First-principles data

GaAlCO (space group Pm)
functional: MACE-MPA-0 (machine-learned potential)
remark: doubtful: it includes the strain energy of another functional's geometry
ΔHf: -0.88 eV/atom

orthorhombic PtGe
functional: WC
remark: doubtful: it includes the strain energy of another functional's geometry
ΔHf: -0.45 eV/atom
measured: formation enthalpy = -90.79 kJ/mol (direct synthesis calorimetry)

Ag4ScMg3 (space group Im-3m)
functional: PET-MAD-S 1.6 (machine-learned potential)
ΔHf: -0.20 eV/atom

VS2 (space group R-3m)
functional: r2SCAN
remark: doubtful: it includes the strain energy of another functional's geometry
ΔHf: -0.99 eV/atom

W4MoN5 (space group Amm2)
functional: WC
ΔHf: -0.53 eV/atom

Hf3P2S3 (space group P-62m)
functional: PBEsol
ΔHf: -1.20 eV/atom

SnGeSSe3 (space group Pm)
functional: r²SCAN+D3(BJ)
ΔHf: -0.31 eV/atom

Sn3Pb3Ca2 (space group P-4m2)
functional: r2SCAN
remark: doubtful: it includes the strain energy of another functional's geometry
ΔHf: -0.36 eV/atom

ordered ZnSe0.75Te0.25 (space group Amm2)
functional: PBEsol
ΔHf: -0.58 eV/atom

Al2Ga2PN3 (space group I-42m)
functional: PET-OMat-S (machine-learned potential)
ΔHf: -0.66 eV/atom

In2GaS4 (space group P3m1), sheet, 1 layer
functional: LDA
ΔHf: -0.60 eV/atom

Ru2CoNiAl4 (space group Cmmm)
functional: LDA
remark: doubtful: it includes the strain energy of another functional's geometry
ΔHf: -0.66 eV/atom

Cu3Ga (space group P63/mmc)
functional: PBE
ΔHf: -0.10 eV/atom

Ge2Sb2SeS4 (space group Cm)
functional: LDA
ΔHf: -0.29 eV/atom

ordered PbSi1.5Ge2.5 (space group Cm)
functional: PBE
ΔHf: 0.18 eV/atom

Rh4CuCoO8 (space group F-43m)
functional: PBE
remark: doubtful: it includes the strain energy of another functional's geometry
ΔHf: -0.80 eV/atom

Al5InN6 (space group Cm)
functional: MACE-MPA-0 (machine-learned potential)
ΔHf: -1.17 eV/atom

WNbSe2Te2 (space group P-6m2)
functional: PBE+D3(BJ)
ΔHf: -0.43 eV/atom

Li4RbCsI6 (space group C2/m)
functional: r2SCAN
remark: doubtful: it includes the strain energy of another functional's geometry
ΔHf: -1.63 eV/atom

Al4Sb3N (space group P-43m)
functional: rev-vdW-DF2
ΔHf: -0.21 eV/atom

ordered In0.4Ga0.4Al0.2P (space group Cm)
functional: PBEsol
ΔHf: -0.34 eV/atom

La8O4Se7S (space group P1)
functional: PBEsol+D3(BJ)
remark: doubtful: it includes the strain energy of another functional's geometry
ΔHf: -2.63 eV/atom

Si6CGe5 (space group Cm)
functional: PBE
ΔHf: 0.17 eV/atom

Bi2Sn6AuNi (space group C2)
functional: PET-OMat-S (machine-learned potential)
ΔHf: -0.06 eV/atom